Calculated properties

Crystal & Symmetry & System & Functional & Remark & Result & observed \\
\hline
Cu3Sb & P63/mmc & - & HSE06 & - & computed band gap 0.00 eV & - \\
Ga$_2$RhV$_5$ & P$\bar{4}$m2, No. 115 & - & r2SCAN+SOC & - & formation energy -0.40 eV per atom & - \\
AlRu$_3$Ti$_2$ & P4/mmm, No. 123 & +3.6% biaxial strain in the (001) plane, other dimensions held & HSE06 & without LO-TO splitting & highest zone-center phonon frequency 358 cm⁻¹ & - \\
S$_3$TeZr$_2$ & Pmn2$_1$, No. 31 & - & HSE06 & - & computed smallest direct gap 0.484 eV & - \\
CScSnZr & P$\bar{3}$m1, No. 164 & - & PBEsol & - & density of states within about 0.2 eV of the Fermi level 0.450 states/eV per atom; shear modulus (Hill average) 78.61 GPa; Young's modulus (Hill average) 193.0 GPa; elastic constant C11 229.7 GPa; elastic constant C12 67.79 GPa; elastic constant C13 62.12 GPa & - \\
BaSrSb & P4/nmm & - & PET-OMat-S (machine-learned potential) & - & elastic constant C44 10.87 GPa; Poisson's ratio (Hill average) 0.270; longitudinal speed of sound in a polycrystal 3.079 km/s; transverse speed of sound in a polycrystal 1.729 km/s; elastic Debye temperature 165.5 K & - \\
Ga$_4$InMgS$_8$ & F$\bar{4}$3m, No. 216 & -3% uniaxial strain along [111] & MVS & - & density of states within about 0.4 eV of the Fermi level 0.171 states/eV per atom & - \\
Mg4ZnO5 & R-3m & -1.6% biaxial strain in the (0001) plane & PET-OMAD-S (machine-learned potential) & - & energy relative to the unstrained cell 6.160 meV/atom; mean in-plane stress, positive in tension -6.645 GPa & - \\
L12 HfPt3 & Pm-3m & - & PBEsol & - & volume 15.8 Å³ per atom & HfPt3 (P63/mmc): volume = 15.83 Å³/atom (diffraction) \\
LaO$_3$Y & P$\bar{6}$m2, No. 187 & - & LDA & - & volume 19.8 Å³ per atom & - \\
Ge$_2$Y & P6/mmm, No. 191 & - & HSE06 & - & density of states within about 0.2 eV of the Fermi level 0.393 states/eV per atom; mean Fermi velocity 8.115 10⁵ m/s & - \\
MoRu$_3$ & I4/mmm, No. 139 & - & PBEsol & - & volume 13.8 Å³ per atom & - \\
AlGeSc & I4/mmm, No. 139 & - & HSE06 & doubtful: it includes the strain energy of another functional's geometry & formation energy -0.64 eV per atom & - \\
AlAu$_3$GaSb$_5$ & R3m, No. 160 & on the lattice of In3GaAlSb5 & PBEsol & - & density of states within about 0.2 eV of the Fermi level 0.600 states/eV per atom & - \\
CaCd$_2$Te$_5$Zn$_2$ & R3m, No. 160 & -0.75% uniaxial strain along [0001] & PBEsol & - & volume 32.9 Å³ per atom & - \\
Al$_2$NP & R3m, No. 160 & at 7.5 GPa & r²SCAN & - & lattice constant a 3.387 Å; lattice constant c 17.12 Å; density 2.898 g/cm³; mean distance to the nearest neighbour 1.994 Å; shortest distance from N to its first shell of neighbours 1.873 Å; longest distance from N to its first shell of neighbours 2.020 Å & - \\
AlPtSr$_2$ & R3m, No. 160 & +2% uniaxial strain along [11-20] & HISS & - & computed band gap 0.00 eV & - \\
In$_2$MgTe$_4$ & I$\bar{4}$2m, No. 121 & - & r2SCAN+D3(BJ) & doubtful & mean electronic relative permittivity 7.530; long-wavelength refractive index (mean over directions) 2.744 & - \\
gamma-AlHO$_2$ & Cmc2$_1$, No. 36 & - & r2SCAN+rVV10 & - & formation energy -2.54 eV per atom & formation enthalpy = -996.1 kJ/mol (calorimetry) \\
Cu$_2$SnTi & I4/mmm, No. 139 & - & PBEsol & - & lowest optical phonon at the zone centre (negative if imaginary) 106.8 cm⁻¹ & - \\
CGe$_3$ & P$\bar{3}$m1, No. 164 & - & PBEsol & - & density of states within about 0.2 eV of the Fermi level 0.207 states/eV per atom; shear modulus (Hill average) 48.93 GPa; Young's modulus (Hill average) 124.9 GPa; elastic constant C11 140.0 GPa; elastic constant C12 61.48 GPa; elastic constant C13 55.26 GPa & - \\
Lu$_3$N$_4$Ta & Cmmm, No. 65 & - & OFR2 & - & formation energy -1.87 eV per atom & - \\
Au$_2$LuO$_6$Sc & P2/m, No. 10 & +1.5% biaxial strain in the (100) plane & HSE06 & - & computed smallest direct gap 1.936 eV; energy relative to the unstrained cell 6.858 meV/atom; mean in-plane stress, positive in tension 5.366 GPa & - \\
Mg$_5$S$_3$Se$_2$ & I$\bar{4}$m2, No. 119 & - & LDA & - & shear modulus (Hill average) 18.04 GPa; Young's modulus (Hill average) 48.91 GPa; elastic constant C11 86.92 GPa; elastic constant C12 34.35 GPa; elastic constant C13 49.61 GPa & - \\
MoO$_6$Y$_2$ & I$\bar{4}$2m, No. 121 & - & B1WC & - & computed band gap 5.07 eV & - \\
Co$_3$Ni$_2$Pt & P3m1, No. 156 & - & PET-OMat-S (machine-learned potential) & - & bulk modulus 192 GPa & - \\
GaB3N4 & Pm & on the lattice of ScB3N4 & r²SCAN & - & computed smallest direct gap 1.783 eV & - \\
monoclinic Al1 Cl4 Se1 Ta1 & #5 & - & PBEsol & - & volume 28.6 Å³ per atom & - \\
MgPd$_2$Sc$_3$ & P4/mmm, No. 123 & - & optB88-vdW & - & density of states within about 0.2 eV of the Fermi level 0.842 states/eV per atom & - \\
D03 Fe$_3$Ga & Fm$\bar{3}$m, No. 225 & +6.75% shear strain between [001] and [110] & PBEsol & - & net magnetic moment 1.47 μB per atom & - \\
HfN$_3$NbV & Cm, No. 8 & - & r2SCAN+SOC & - & formation energy -1.32 eV per atom & - \\
Hf2Zr2CN3 & Pmm2 & - & PBEsol & - & volume 11.8 Å³ per atom & - \\